First-principles data

## high-temperature lanthanum orthoborate, (010) facet, 7.7 Å thick layer
DFT (r2SCAN) results
E_vac − E_CBM: 2.32 eV

## Pb6S5Se (C2/m), (010) surface, 18.9 Å film
DFT (r2SCAN) results
ionization potential: 4.26 eV

## ordered Cd0.25Hg0.75I2 (P-42m, no. 111), neutral iodine vacancy defect (next to 1 Cd and 1 Hg), 24 atoms per supercell
HSE06@PBE results
calculated highest occupied to lowest unoccupied eigenvalue gap: 0.867 eV
net μ_spin per cell: 1 μ_B
max. atomic spin moment m_s: 0.218 μ_B

## ordered NaMgSb0.25P0.75 (Cm, no. 8)
DFT (PBEsol) results
mean atomic volume: 26.2 Å^3/atom

## PtNiSi2 (Pmn2_1, no. 31)
DFT (PBE) results
mean atomic volume: 13.9 Å^3/atom

## Co3Cu (Pm-3m, no. 221), (111) facet, 6.1 Å thick layer
DFT (PBE) results
workfunction: 4.95 eV

## ordered Hf0.625Zr0.375Si (C2, no. 5)
PET-OMat-S (machine-learned potential) results
Voigt–Reuss–Hill shear modulus: 88.20 GPa
Hill-averaged Young's modulus: 220.1 GPa
ω_max(Γ) of the simulation cell: 402.6 cm⁻¹
ZrSi–HfSi mixing energy (Cmcm endmembers as reference): -2.037 meV/atom

## Mn2CrO4 (C2/c, no. 15), substitutional chlorine on the oxygen site (next to 2 Cr and 2 Mn), 1 out of 16
DFT (PBEsol) results
net μ_spin per cell: 9 μ_B
max. atomic spin moment m_s: 4.183 μ_B

## ordered Ge0.5Si0.5O2 (F222, no. 22)
DFT (PBEsol) results
remark: doubtful
direction-averaged hole mass m_h (harmonic mean): 2.508 mₑ

## CrB-type niobium monoboride, substitutional carbon on the boron site, 1 out of 14
DFT (PBEsol) results
substitution energy: 1.51 eV

## ordered W0.5Mo0.5Ge0.5Si1.5 (P4mm, no. 99), (110) facet, 4.6 Å thick layer
PET-OMat-S (machine-learned potential) results
surface energy γ: 1.83 J/m²

## CoAg, (11-20) film, about 8 Å thick, with Cu for the outermost Ag
RPBE results
electronic density of states near the Fermi level (within about 0.2 eV): 0.952 states/eV per atom
degree of spin polarisation around E_F: -66.15 %
max. atomic spin moment m_s: 1.802 μ_B

## γ-TaNO, (001) facet, 19.2 Å thick layer
DFT (PBEsol) results
calculated VBM–CBM gap: 1.65 eV
observed: bulk TaNO (C2/m): optical gap 2.15 eV (roughly, at an unstated temperature)

## ordered In0.8Al0.2P (Cm, no. 8), substitutional lead on the indium site (site 2 of 4), 1 out of 12
PET-OMat-S (machine-learned potential) results
substitution energy: 1.32 eV

## Li3GaAl2O6 (C2/m, no. 12), (100) facet, 13.0 Å thick layer
PBE0@PBE results
calculated direct band gap: 4.906 eV

## W2MoTeS2Se3, sheet
DFT (PBE) results
calculated VBM–CBM gap: 1.44 eV

## CrTiN2 (P4/mmm)
DFT (PBEsol) results
electronic density of states near the Fermi level (within about 0.2 eV): 0.394 states/eV per atom
mean Fermi velocity ⟨v_F⟩: 4.922 10⁵ m/s
degree of spin polarisation around E_F: 3.06 %
max. atomic spin moment m_s: 2.288 μ_B

## Ga5AlN5P (P3m1, no. 156), substitutional oxygen on the nitrogen site (site 1 of 5), with 20% oxygen
DFT (LDA) results
electronic density of states near the Fermi level (within about 0.4 eV): 0.143 states/eV per atom

## NiZnInSb (P3m1, no. 156)
DFT (PBE) results
lattice parameter a: 4.233 angstrom
c lattice constant: 5.073 angstrom
theoretical density: 7.609 g/cm^3
average distance from each atom to its closest neighbor: 2.596 angstrom
minimum nearest-neighbour distance: 2.533 angstrom

## ordered Zn0.5Cd0.5S0.5Se0.375Te0.125 (Pm, no. 6)
PET-OMAD-S (machine-learned potential) results
Voigt–Reuss–Hill shear modulus: 21.14 GPa
Hill-averaged Young's modulus: 56.65 GPa
ω_max(Γ) of the simulation cell: 302.2 cm⁻¹
Cd8S4Se3Te–Zn8S4Se3Te mixing energy (Pm endmembers as reference): 15.06 meV/atom

## NbSiC2 (P6_3mc, no. 186), (10-10) facet, 5.5 Å thick layer
DFT (PBEsol) results
E_vac − E_CBM: 4.98 eV

## Mo3Fe3N (Fd-3m, no. 227), neutral native molybdenum interstitial, 28 atoms per supercell
hybrid DFT (HSE06) results
remark: not the ground state
net μ_spin per cell: 29.49 μ_B
max. atomic spin moment m_s: 2.848 μ_B

## Mo2GaC MAX phase, neutral gallium vacancy defect, 32-atom cell, μ_i = μ_i(pure element)
DFT (LDA) results
remark: doubtful: it includes the strain energy of another functional's geometry
E_f: 2.43 eV

## In4AlAs5 (Cm)
DFT (PBE) results
compression modulus: 53 GPa